First-principles data

CdSb2 (I4122, #98), biaxially strained by +1.5% in the (110) plane
functional: PBEsol
min. optical phonon freq. at Γ (imag. as negative): 34.10 1/cm

Ag5Rb (P6/mmm, #191)
functional: PET-MAD-S 1.6 (machine-learned potential)
atomic volume: 22.7 Å³/atom

Ag2CrO2 (P-3m1, #164)
functional: PBEsol+U
magnetic moment: 0.55 μB per atom

Au2SiY3 (P4/mmm, #123)
functional: PBEsol
min. optical phonon freq. at Γ (imag. as negative): 37.86 1/cm

Ag2MgY (Fm-3m, #225)
functional: PET-OMAD-S (machine-learned potential)
remark: without LO-TO splitting
highest phonon wavenumber at q = 0 (without LO–TO splitting): 210 1/cm

MoSSe (Cm), +0.75% biaxial strain in the (100) plane
functional: CHGNet 0.3.0+D3(BJ) (machine-learned potential)
atomic volume: 18.5 Å³/atom

Ta4Cr3 (P6/mmm), +2.4% uniaxial strain along [0001]
functional: BEEF-vdW
calculated electronic band gap: 0.00 eV

CdGa2S4 (P-42m, #111)
functional: HSE06
atomic volume: 22.9 Å³/atom
expt.: CdGa2S4 (I-4): volume 22.37 Å³/atom (diffraction)

HfSnSe2Te2 (C2/m)
functional: rev-vdW-DF2
remark: without LO-TO splitting
highest phonon wavenumber at q = 0 (without LO–TO splitting): 189 1/cm

C2Hf3N2Ti (P4mm, #99)
functional: MACE-MPA-0 (machine-learned potential)
enthalpy of formation: -1.42 eV atom⁻¹

Y2Pt2Cd (C2/m)
functional: r2SCAN
electronic DOS in a window of about ±0.4 eV centered on the Fermi energy: 0.563 states/eV per atom
maximum phonon frequency at Γ (simulation cell): 191.6 1/cm

KNa2Sc3Se6 (Cm, #8)
functional: PBEsol
atomic volume: 23.8 Å³/atom

ScCo2Si2 (I4/mmm)
functional: r2SCAN
ρ × λ parallel to the c axis: 10.46 10⁻¹⁶ Ω m²

BaCu2GeSe4 (I222), +1.5% biaxial strain in the (001) plane, other dimensions held
functional: rev-vdW-DF2
ΔE vs. the undeformed cell: 3.000 meV atom⁻¹
mean in-plane stress σ∥ (positive = tensile): 1.172 GPa

Ti3AuN2 (P63/mmc)
functional: PBEsol
atomic volume: 11.8 Å³/atom

Ca2FN2 (C2/c, #15)
functional: r2SCAN
mean bond length between the Ca site and its 8 nearest neighbours: 2.543 Å